First-principles data

rev-vdW-DF2 gives Pb2HgH6 [I4/mmm] a theoretical band gap of 0.00 eV.
PET-OMat-S (machine-learned potential) gives InBNP [P3m1] (remark: doubtful: it includes the strain energy of another functional's geometry) a formation enthalpy of 0.23 eV/atom.
DFT-LDA predicts that cubic barium titanate (+1% biaxial strain in the (111) plane) has a m_e* of 0.57 m_e. As measured, unstrained BaTiO3 (phase not stated) has an electron mass of 10 m_e (smallest effective mass, slightly oxygen-deficient).
revPBE predicts that NbRu2Al [P4/mmm] has a lowest zone-center optical phonon frequency (negative if imaginary) of 154.8 1/cm.
SevenNet-0+D3(BJ) (machine-learned potential) predicts that Sb4OSe4Te [Cm] (-1.5% biaxial strain in the (100) plane, other dimensions held) has a strain energy of 2.901 meV/atom and an average in-plane normal stress (+ tensile, − compressive) of -1.186 GPa.
r2SCAN meta-GGA predicts that ordered Ta0.5Nb0.5N [P-6m2] (+2% uniaxial strain along [0001]) has a density of states N(E) averaged over approximately E_F ± 0.2 eV of 0.044 states/eV per atom, a strain energy of 10.14 meV/atom and a uniaxial stress (tension positive) of 14.82 GPa.
PET-OMat-S (machine-learned potential) predicts that RhCo3 [Pm-3m] has a volume of 11.9 Å^3/atom.
DFT (PBEsol) gives W2MoO9 [Cmmm] an arithmetic mean of the Voigt and Reuss shear moduli of 113.1 GPa and an isotropic Young's modulus in the Voigt–Reuss–Hill (VRH) scheme of 280.5 GPa.
DFT (PBE) gives Sr4CoPd4P5 [Cmcm] a unit cell dimension a of 4.079 angstrom, a length of lattice vector b of 31.41 angstrom and a cell parameter along the c axis of 8.818 angstrom.
PET-OMat-S (machine-learned potential) gives Rb2Se3 [Cmc21] (-1.5% uniaxial strain along [010]) a volume of 35.7 Å^3/atom. In experiments on unstrained Rb2Se3 (Cmc21), the volume is 34.02 Å³/atom (diffraction).
HSEsol predicts that HfGeO4 [C2/m] has a theoretical direct gap E_g,dir of 5.506 eV.
DFT (PBEsol) gives HfTaAlC [P-3m1] (-2.4% uniaxial strain along [0001]) a density of states N(E) averaged over approximately E_F ± 0.2 eV of 0.299 states/eV per atom.
DFT-LDA gives Cd3Al [P4/mmm] a theoretical band gap of 0.00 eV.
SevenNet-l3i5 (machine-learned potential) gives MgZnCl4 [Cmmm] a formation enthalpy of -1.45 eV/atom.
r2SCAN meta-GGA gives nickel monoaluminide [C2/m] (+2% biaxial strain in the (010) plane, other dimensions held) a nearest-neighbor distance averaged over all atoms of 2.472 angstrom, a minimum first-shell distance around Ni of 2.464 angstrom and a longest Ni–X distance (X = first-shell neighbor) of 2.797 angstrom.
PBE+D3(BJ) gives SbB3N4 [Pmm2] a density of states N(E) averaged over approximately E_F ± 0.2 eV of 0.219 states/eV per atom.
PBE+D3(BJ)+SOC gives stannite-type copper cadmium tin selenide a theoretical band gap of 0.00 eV. In the lab, Cu2CdSnSe4 (I-42m) shows a band gap of 0.96 eV.
DFT (PBEsol) gives ordered Ga0.75Al0.25N [P3m1] (-1.6% uniaxial strain along [0001]) a volume of 11.0 Å^3/atom.
PBE+rVV10L predicts that Ti4Co7Ge6 [Im-3m] has a density of states N(E) averaged over approximately E_F ± 0.4 eV of 0.679 states/eV per atom.
MACE-MPA-0 (machine-learned potential) gives Mo3Sb2 [R-3m] an arithmetic mean of the Voigt and Reuss shear moduli of 30.82 GPa, an isotropic Young's modulus in the Voigt–Reuss–Hill (VRH) scheme of 83.37 GPa, a stiffness matrix element C11 of 134.4 GPa, a stiffness matrix element C12 of 70.65 GPa, a stiffness matrix element C13 of 71.34 GPa and a stiffness matrix element C33 of 153.6 GPa.
DFT (PBEsol) gives Li2SnN2 [P-3m1] (+3.38% shear strain between [0001] and [1-100]) (remark: without LO-TO splitting) a maximum zone-center phonon frequency (no LO-TO splitting) of 578 1/cm.
revPBE predicts that a sheet of CoCrS2Br2 has a density of states N(E) averaged over approximately E_F ± 0.2 eV of 0.239 states/eV per atom, a near-E_F spin polarization of 30.72 % and a largest local magnetic moment (spin contribution) of 3.038 μB.
PET-MAD-S 1.6 (machine-learned potential) gives ordered Sc0.5In0.25Al0.25N [I-4m2] (-0.8% biaxial strain in the (100) plane) a volume of 10.9 Å^3/atom.
DFT (PBEsol) gives MgCd2ZnO4 [Amm2] a m_e* of 0.10 m_e.
DFT-LDA predicts that a two-dimensional crystal of PbTiBr6 has a unit cell dimension a of 6.882 angstrom, a nearest-neighbor distance averaged over all atoms of 2.542 angstrom, an out-of-plane distance between the outermost atoms of 2.935 angstrom, a minimum first-shell distance around Ti of 2.489 angstrom and a longest Ti–X distance (X = first-shell neighbor) of 2.489 angstrom.
DFT (PBEsol) gives a two-dimensional crystal of W2HfS3Se3 (remark: doubtful) an electron affinity χ of 5.30 eV.
DFT (PBE) predicts that ordered Ga0.125Al0.875N [Pmm2] (remark: doubtful: it includes the strain energy of another functional's geometry) has a formation enthalpy of -1.27 eV/atom.
DFT (PBE) gives Pb3ZrTi2O9 [P4mm] a volume of 14.4 Å^3/atom.
DFT-LDA predicts that HfPI [P3m1] has a lowest zone-center optical phonon frequency (negative if imaginary) of 84.82 1/cm.
DFT-LDA gives niobium disulfide [P6_3/mmc] (remark: without LO-TO splitting) a maximum zone-center phonon frequency (no LO-TO splitting) of 416 1/cm. Measurements on NbS2 (3-layer polytype, R3m) find a highest zone-centre phonon of 450 cm⁻¹ (Raman spectroscopy).
DFT (PBEsol) predicts that antifluorite potassium oxide [Fm-3m] (+1.6% uniaxial strain along [111], other dimensions held) has a strain energy of 0.523 meV/atom and a uniaxial stress (tension positive) of 0.641 GPa.
PET-OMat-S (machine-learned potential) predicts that Cu3Al2 [C2/m] (+1.5% biaxial strain in the (001) plane) has a strain energy of 1.399 meV/atom and an average in-plane normal stress (+ tensile, − compressive) of 1.114 GPa.